Q: What does r2SCAN+SOC give for vanadium(III) fluoride [Pm$\bar{3}$m]?
A: The calculated VBM–CBM gap is 0.00 eV.

Q: What does HSE give for Pt3TeSOSe3 [Cm]?
A: The calculated VBM–CBM gap is 0.54 eV.

Q: What does optB86b-vdW give for Zn5S2SeTe2 [R3m]?
A: The calculated VBM–CBM gap is 0.31 eV.

Task: estimate the HSE result for Cl$_{6}$SnZr [R$\bar{3}$].
Answer: calculated VBM–CBM gap 3.17 eV

Task: estimate the GW (G0W0 from r2SCAN) result for delafossite AgInO2 [R-3m] (+2.4% uniaxial strain along [1-100]).
Answer: calculated VBM–CBM gap 1.70 eV
Experimentally, unstrained AgInO2 (α, delafossite, R-3m) has a band gap of 1.92 eV.

Q: What does HISS give for CGe$_{6}$Si [P3m1] (biaxial ε$_{∥}$ = -0.75%, (0001) plane)?
A: The calculated VBM–CBM gap is 0.00 eV.

Q: What does r²SCAN give for Cu$_{3}$In$_{2}$Zr$_{2}$ [R$\bar{3}$m]?
A: The calculated VBM–CBM gap is 0.00 eV.

Task: estimate the HSE06+D3(BJ) result for Hf$_{3}$S$_{5}$Se [R3].
Answer: calculated VBM–CBM gap 1.45 eV
When Hf3S5Se (alloy, P-3m1) is measured, the band gap is 1.73 eV (300 K, optical absorption edge).

Q: What does HISS give for TiNb3B4 [Cm]?
A: The calculated VBM–CBM gap is 0.00 eV.

Task: estimate the AK13 result for tetragonal perovskite lead titanate.
Answer: calculated VBM–CBM gap 2.28 eV

Q: What does GGA-PBEsol give for KSTl [P3m1]?
A: The calculated VBM–CBM gap is 1.54 eV.

Q: What does GGA-PBEsol give for w-BN [P63mc]?
A: The calculated VBM–CBM gap is 5.02 eV.
As measured, BN (hexagonal layered, P63/mmc) has a band gap of 6.08 eV (two-photon excitation spectroscopy).

Task: estimate the HSE result for AuCs$_{3}$K$_{2}$Sb$_{2}$ [R$\bar{3}$m].
Answer: calculated VBM–CBM gap 1.64 eV

Q: What does DFT-LDA give for Nb$_{2}$Ta$_{3}$W [Cmmm]?
A: The calculated VBM–CBM gap is 0.00 eV.

Task: estimate the HISS result for Ir$_{4}$ScSr [F$\bar{4}$3m] (with the lattice vectors of SrYIr$_{4}$).
Answer: calculated VBM–CBM gap 0.00 eV

Q: What does r²SCAN give for AsTiV [P4/nmm]?
A: The calculated VBM–CBM gap is 0.00 eV.

Q: What does TM give for ordered Mg$_{0.75}$Hg$_{0.25}$Te [Pm] (with the lattice vectors of Cd$_{3}$HgTe$_{4}$)?
A: The calculated VBM–CBM gap is 1.23 eV.

Q: What does DD-r2SCANH give for Ag$_{2}$GeMoN$_{4}$ [I$\bar{4}$]?
A: The calculated VBM–CBM gap is 1.73 eV.

Task: estimate the r2SCAN+D4 result for rock-salt GaN [Fm-3m] (+3% biaxial strain in the (110) plane).
Answer: calculated VBM–CBM gap 0.60 eV
Measurements on unstrained GaN (phase not stated) find a band gap of 3.4 eV (direct, approximate).

Q: What does SCAN give for TiNb2CoIr2Al6 [Cmmm]?
A: The calculated VBM–CBM gap is 0.00 eV.

Q: What does r²SCAN give for Al$_{2}$Ru [P4/mmm]?
A: The calculated VBM–CBM gap is 0.00 eV.
As measured, Al2Ru (Fddd) has a band gap of 0.3 eV (polycrystal, 95% dense, Arrhenius fit of resistivity above 500 K).

Task: estimate the HSE result for AgCl$_{6}$CsFrSc [F$\bar{4}$3m].
Answer: calculated VBM–CBM gap 4.92 eV

Task: estimate the HSE result for ordered Cd$_{0.8}$Hg$_{0.2}$Se$_{0.2}$Te$_{0.8}$ [I$\bar{4}$].
Answer: calculated VBM–CBM gap 1.14 eV

Task: estimate the optB88-vdW result for Nb3Ru [Fm-3m].
Answer: calculated VBM–CBM gap 0.00 eV